{"formula": "hexagonal lanthana", "xc": "r²SCAN, Reuss's bound, as under hydrostatic pressure", "bulk modulus B_0 [GPa]": 116, "experiment": "bulk modulus = 102 GPa (powder, high-pressure X-ray diffraction)"}
{"formula": "rock-salt LiCl", "sg": "Fm-3m", "case": "on the r2SCAN structure", "xc": "HISS", "computed bandgap energy [eV]": 8.5, "experiment": "band gap = 9.4 eV (rock salt, mostly low-temperature values)"}
{"formula": "SmBiW₂O₉", "sg": "Pnma", "xc": "HSE06", "formation energy per atom [eV/atom]": -2.3}
{"formula": "orthorhombic dicobalt silicide", "xc": "r²SCAN+D4", "magnetic moment per atom [Bohr magnetons per atom]": 0.5}
{"formula": "rock-salt CaSe", "sg": "Fm-3m", "xc": "r²SCAN+rVV10", "crystal cohesive energy [eV/atom]": 4.79, "experiment": "cohesive energy = 191 kcal/mol (298 K)"}
{"formula": "A15 Nb₃Ir", "xc": "vdW-DF-cx", "lattice parameter a [Å]": 5.119, "experiment": "a = 5.135 Å (A15)"}
{"formula": "LiCrGe2O6", "sg": "P21/c", "xc": "HSEsol", "volume per atom [A^3/atom]": 11, "experiment": "volume = 10.79 Å³/atom (295 K, diffraction)"}
{"formula": "huebnerite manganese tungstate", "case": "on the r2SCAN+U structure", "xc": "HSE06", "computed smallest direct gap [eV]": 3.47}
{"formula": "potassium trihydrogen selenite", "sg": "Pbcn", "xc": "r2SCAN", "formation energy per atom [eV/atom]": -1.1, "experiment": "formation enthalpy = -1329.1 kJ/mol, or -1.1479 eV/atom (polycrystal, 298.15 K, solution calorimetry)"}
{"formula": "marcasite-type FeSe2", "sg": "Pnnm", "xc": "rev-vdW-DF2", "lattice parameter a [Å]": 4.791, "b [Å]": 5.761, "lattice parameter c [Å]": 3.578, "experiment": "a = 4.8 Å (oP6, on the paper's own axes)"}
{"formula": "K4Nb2S11", "sg": "Pca21", "xc": "revPBE+D3", "lattice parameter a [Å]": 13.003, "b [Å]": 7.374, "lattice parameter c [Å]": 17.674, "experiment": "a = 13.107, b = 7.471, c = 17.966 Å (293 K, diffraction, on the paper's own axes)"}
{"formula": "rock-salt LaP", "sg": "Fm-3m", "xc": "AM05", "volume per atom [A^3/atom]": 27, "experiment": "volume = 27.34 Å³/atom (diffraction)"}